DFT results

According to PET-OMAD-S (machine-learned potential), SnSi2CGe2 (Imm2, no. 44) (+2.4% biaxial strain in the (010) plane) has a V/N of 19.6 Å³ per atom.
According to PBE, LaGdCuO4 (I4mm, no. 107) (+1.5% biaxial strain in the (001) plane) has a V/N of 14.1 Å³ per atom.
At the PBEsol level, Sb2O (Cmce) (at 6 GPa) shows a V/N of 20.2 Å³ per atom.
At the PET-OMat-S (machine-learned potential) level, 3C-silicon carbide shows a V/N of 10.5 Å³ per atom. Measurements on it find a volume of 10.35 Å³/atom (diffraction).